DFT results

| Compound | Symmetry | System | Functional | Remark | Result | expt. |
|---|---|---|---|---|---|---|
| AgCa2YSe4 | No. 123 | - | PBEsol | - | ρ_calc 5.15 g/cm³; DOS(EF) 0.21 per eV per atom | - |
| Rb2Y2NF5 | No. 123 | - | r2SCAN | - | modulus of rigidity (G) 37 GPa; Young's modulus E 93 GPa | - |
| Ba2CoFeO6 | Cc | - | r²SCAN+U | - | ρ_calc 6.19 g/cm³ | - |
| Mg2Co3Cu | No. 194 | - | PBE | - | magnetic moment per atom 0.7 Bohr magnetons per atom | - |
| ScGa(BO3)2 | No. 148 | - | PBE | - | magnetic moment per atom 0.0 Bohr magnetons per atom | - |
| sodium metagermanate (Na2GeO3) | No. 36 | - | HSE06 | - | calculated energy band gap 4.9 eV | - |
| MoFeGa4 | No. 22 | - | r2SCAN | - | formation energy -0.1 eV/atom | - |
| Li2Co2(SO4)3 | No. 23 | - | r²SCAN+U | - | magnetic moment per atom 0.0 Bohr magnetons per atom | - |
| U3Zr2Ir15 | No. 123 | - | r2SCAN | - | magnetic moment per atom 0.0 Bohr magnetons per atom | - |
| Sn2GeAs2 | No. 164 | - | r2SCAN | - | ρ_calc 5.31 g/cm³; energy relative to the most stable decomposition products 22 meV/atom; energy of cohesion 3.27 eV/atom; DOS(EF) 0.007 per eV per atom | - |
| HfFeCo4Sn2 | No. 166 | - | r2SCAN | - | largest site-resolved magnetic moment 3.19 Bohr magnetons; saturation magnetic polarisation Js 0.82 T; absolute spin polarisation at the Fermi level 100 %; magnetic energy difference ΔE = E_other − EFM (lowest-energy other order) 46 meV per magnetic atom | - |
| tetragonal silver monoiodide | - | - | r²SCAN+D4 | - | calculated minimum vertical gap of the isolated monolayer minus its band gap 0.00 eV; single-layer E_vac − E_VBM (E_vac − EF for a metal) 5.96 eV; vacuum level difference across the freestanding monolayer 0.00 eV; calculated ΔEg (free-standing 1L − bulk) 0.71 eV; net magnetic moment per unit area of a freestanding monolayer 0 μB per nm² | - |
| LiGaI3 | C2/m | - | r²SCAN+rVV10 | - | volume per atom 35 Å³ per atom | LiGaI3 (P21/m): volume = 34.32 Å³/atom (diffraction) |
| Mn2TiO4 | Imma | - | r²SCAN+U | - | minimum of the donor d character at the valence band edge and the acceptor d character at the conduction band edge 52 % | - |
| TlLuSe2 | No. 166 | - | rev-vdW-DF2 | - | ρ_calc 8.05 g/cm³; energy relative to the most stable decomposition products -74 meV/atom | - |
| lutetium oxide iodide (LuOI) | No. 129 | - | PBE | - | magnetic moment per atom 0.0 Bohr magnetons per atom | - |
| copper(II) hexafluorotitanate (CuTiF6) | No. 2 | - | PBE | - | largest site-resolved magnetic moment 0.74 Bohr magnetons; saturation magnetic polarisation Js 0.00 T; magnetic energy difference ΔE = E_other − EFM (lowest-energy other order) -5 meV per magnetic atom | - |
| NaLaMn2O6 | Imma | - | PBE | - | formation energy -1.9 eV/atom | - |
| Ge2ON2 | No. 36 | - | r2SCAN | - | modulus of rigidity (G) 66 GPa; Young's modulus E 157 GPa | - |
| Pb2MgF6 | No. 164 | - | r²SCAN+rVV10 | - | ρ_calc 7.94 g/cm³; energy of cohesion 4.46 eV/atom | - |
| LuScBe2Ga2 | No. 187 | - | r2SCAN | - | K0 93 GPa | - |
| Ba2La2Co4O11 | No. 65 | double counting: fixed, kelvin: 600 | PBEsol+DMFT at 600 K with a fixed double counting, paramagnetic | - | largest long-lived local moment of the paramagnet along a single axis from dynamical mean-field theory 2.2 Bohr magnetons; largest instantaneous local magnetic moment along one axis from DMFT 2.41 Bohr magnetons | - |
| SrSmAl8 | No. 123 | - | PBEsol | - | PBEsol energy gap between non-f states at the valency found in the Hubbard-I limit 0.0 eV | - |
| antiperovskite Lu3InN | Pm-3m | - | r2SCAN | - | modulus of rigidity (G) 79.6 GPa; Young's modulus E 190 GPa | - |
| Tl2HgTiSe4 | P2/m | - | r²SCAN+rVV10 | - | formation energy -0.7 eV/atom | - |
| NdMnIr3B | No. 191 | - | r2SCAN | 4f moments left out | magnetic moment per atom 0.0 Bohr magnetons per atom | - |
| La2Pt3Ge5 | P4/nmm | - | r2SCAN | - | ρ_calc 10.23 g/cm³; energy relative to the most stable decomposition products 26 meV/atom; energy of cohesion 5.34 eV/atom; DOS(EF) 0.44 per eV per atom | - |
| LaMgGa | No. 189 | - | r2SCAN | - | ρ_calc 5.03 g/cm³; energy relative to the most stable decomposition products -45 meV/atom; energy of cohesion 3.38 eV/atom; DOS(EF) 0.15 per eV per atom | - |
| Ca5SnBr6 | No. 12 | - | r²SCAN+rVV10 | - | calculated energy band gap 1.4 eV | - |
| RuP | Pnma | - | PBE | - | volume per atom 14 Å³ per atom | - |
| titanous chloride (TiCl3) | No. 2 | - | r²SCAN+rVV10 | - | magnetic moment per atom 0.0 Bohr magnetons per atom | - |
| BaCu2S2 | I4/mmm | - | r2SCAN | - | ρ_calc 5.71 g/cm³; energy of cohesion 4.26 eV/atom | - |